Crystal  Symmetry  Case  measured  Functional  Remark  Result
Fe7InN2  P4/mmm, tetragonal  -  -  DFT-LDA  doubtful: it includes the strain energy of another functional's geometry  formation energy from the elements -0.31 eV/atom
C12H10N2Te2  P1, triclinic  at p = 3 GPa  -  r2SCAN+D3(BJ)  -  theoretical lowest direct band-gap energy E_dir 1.666 eV
Cu2MnSiS3Se  Cm, monoclinic  at p = 5 GPa  -  WC  -  magnetic moment 0.62 Bohr magnetons per atom
Hg4Zn3Se2Te5  R3m  -  -  Stillinger-Weber (force field)  -  Hill shear modulus 17.60 GPa; modulus of elasticity (Hill average) 47.18 GPa; C11 72.11 GPa; C12 36.86 GPa; C13 35.95 GPa; C33 81.63 GPa
Mo2Al3  I4/mmm, tetragonal  (001) biaxial strain, ε = +2.4%  -  DFT (PBEsol)  -  atomic volume 15.5 A^3/atom
HgZnSeTe  Cc, monoclinic  -  -  HSE06 hybrid DFT  -  unit cell dimension a 8.709 angstrom; b 8.703 angstrom; unit-cell edge length c 7.465 angstrom; ρ_calc 6.782 g/cm^3; average distance from each atom to its closest neighbor 2.578 angstrom
Cl  P21/c  -  Cl (Cmce): volume 27.53 Å³/atom (22 K, diffraction)  r2SCAN+D3(BJ)  doubtful  atomic volume 26.9 A^3/atom
Ni2Si3Ge  Pn-3m, cubic  -  -  MACE-MPA-0 (machine-learned potential)  -  lowest Γ-point phonon frequency excluding acoustic modes (imaginary reported as negative) 73.37 cm-1
Ni3GeSi2  Pmm2, orthorhombic  -  -  LAK  -  theoretical E_g 0.00 eV
Zr4Si4Te2SeS  Ama2  -  -  r2SCAN meta-GGA  -  density of states within about 0.4 eV of the Fermi energy 0.170 states/eV per atom
C8H8Br4  P21/c, monoclinic  -  -  r2SCAN+D3(BJ)  without LO-TO splitting  top zone-centre optical mode 3126 cm-1
MgPtO3  P6322, hexagonal  -  -  DFT (PBEsol)  -  formation energy from the elements -1.27 eV/atom
Ba2ZrGeO6  I4/mmm, tetragonal  -  -  HSE06 hybrid DFT  -  unit cell dimension a 5.703 angstrom; unit-cell edge length c 8.066 angstrom; ρ_calc 6.767 g/cm^3; average distance from each atom to its closest neighbor 2.133 angstrom
Sn3Bi2Se3Te3  C2/m, monoclinic  -  -  r2SCAN meta-GGA  -  atomic volume 31.2 A^3/atom
Ca2CoAlO6  C2/m, monoclinic  -  -  r2SCAN meta-GGA  -  mean distance between the cobalt site and the 6 closest atoms 1.852 angstrom
Ba2AuCuP2  P-6m2, hexagonal  at p = 6 GPa  -  r2SCAN meta-GGA  -  atomic volume 22.8 A^3/atom
C6H6N2O4S  Cc  at 1.5 GPa  -  HSE06+D3  -  largest C–ligand distance in the first coordination shell 1.448 angstrom; volume change -7.172 %
Cd6Rh2Pt  P-3m1  -  -  HSE06 hybrid DFT  -  theoretical E_g 0.00 eV
BaLi2GeS4  I-42m, tetragonal  -  -  r2SCAN meta-GGA  -  atomic volume 22.7 A^3/atom
CdS  P63mc, hexagonal  -  CdS (sphalerite, F-43m): band gap 2.42 eV (298 K)  SG4  -  theoretical lowest direct band-gap energy E_dir 1.042 eV
LaCu2Ga2  P4/nmm, tetragonal  constrained to the LaIr2Ga2 lattice  -  HSEsol  -  density of states within about 0.2 eV of the Fermi energy 0.520 states/eV per atom
Ti2HfMoC4  C2/m  -  -  PET-OMat-S (machine-learned potential)  -  atomic volume 10.7 A^3/atom
PbCd2Te3  C2/c  -  -  HSE06 hybrid DFT  -  density of states within about 0.4 eV of the Fermi energy 0.088 states/eV per atom
Mn2Au4Pd3  C2/m, monoclinic  -  -  HISS  not the ground state  theoretical E_g 0.00 eV